Computed values

Task: estimate the DFT (LDA) result for RuB (P-6m2) (at 4.5 GPa).
Answer: volume 9.6 Å³/atom

Q: What does DFT (r2SCAN) give for Ba2Mg4PbSn3 (P-4m2, No. 115)?
A: The density of states within about 0.2 eV of the Fermi level is 0.185 states/eV per atom.

Q: What does evGW0@PBEsol give for La4Cu4O4SSe3 (P4mm, No. 99) (uniaxial [110] strain of -0.8%)?
A: The theoretical smallest direct gap is 2.712 eV.

Task: estimate the DFT (LDA) result for wurtzite ZnSe (P63mc).
Answer: volume 21.8 Å³/atom
Experimentally, ZnSe (P63mc) has a volume of 22.39 Å³/atom (diffraction).